{"formula": "ferroelectric orthorhombic zirconia", "case": "-3% biaxial strain in the (001) plane", "xc": "WC", "mean electron mass [electron masses]": 1.07}
{"formula": "periclase (magnesium oxide)", "case": "+1% biaxial strain in the (001) plane", "xc": "PBEsol", "mean electron mass [electron masses]": 0.34}
{"formula": "Mg6CdZnSe8", "sg": "Cmmm", "xc": "revPBE+D3", "volume [Å³ per atom]": 21}
{"formula": "murdochite-type Ni6MnO8", "xc": "PBE", "remark": "not the ground state", "volume [Å³ per atom]": 10, "experiment": "volume = 9.60 Å³/atom (diffraction)"}
{"formula": "ScPb2BiO6", "sg": "Amm2", "xc": "vdW-DF", "energy of formation [eV per atom]": -1.7}
{"formula": "SrCr2Ga2O7", "sg": "C2/c", "xc": "PBE+U", "lattice constant a [Å]": 13.73, "lattice constant b [Å]": 9.959, "lattice constant c [Å]": 5.471, "β of the conventional cell [°]": 109.9}
{"formula": "Ga2Al2SnO8", "sg": "C2/m", "case": "+3% uniaxial strain along [001]", "xc": "mBJ", "mean electron mass [electron masses]": 0.43}
{"formula": "ordered W0.5Mo0.5O3", "sg": "P4cc", "case": "-1.6% biaxial strain in the (001) plane", "xc": "LDA", "volume [Å³ per atom]": 12}
{"formula": "Sb2S3", "case": "sheet", "xc": "PBE+D3(BJ)", "electron affinity [eV]": 4.3}
{"formula": "cattierite (cobalt disulfide)", "case": "at 3 GPa", "xc": "PBEsol", "net moment [μB per atom]": 0.1, "experiment": "CoS2 (cubic pyrite, Pa-3) at ambient pressure: saturation moment per atom = 0.3 μB"}
{"formula": "ordered W0.5Mo0.5Si2", "sg": "C2/m", "case": "+2% uniaxial strain along [100]", "xc": "PBEsol", "volume [Å³ per atom]": 14}
{"formula": "Ca2SbPO6", "sg": "Fm-3m", "xc": "PBE0@PBE", "calculated smallest direct gap [eV]": 5.081}
{"formula": "HfMoN2", "sg": "P-3m1", "xc": "PBE+SOC", "remark": "doubtful", "density of states within about 0.2 eV of the Fermi level [states/eV per atom]": 0.281}
{"formula": "Ba2SrTi3O9", "sg": "Cmmm", "case": "+2.4% uniaxial strain along [100]", "xc": "SevenNet-l3i5 (machine-learned potential)", "volume [Å³ per atom]": 13}
{"formula": "wurtzite cadmium selenide", "sg": "P63mc", "xc": "RPBE", "bulk modulus [GPa]": 40, "experiment": "bulk modulus = 53 GPa"}
{"formula": "LiAg3Al4O8", "sg": "C2", "xc": "PBEsol", "density [g/cm³]": 4.747, "mean distance to the nearest neighbour [Å]": 1.866, "lattice constant a [Å]": 7.823, "lattice constant b [Å]": 7.459, "lattice constant c [Å]": 6.792, "β of the conventional cell [°]": 91.01}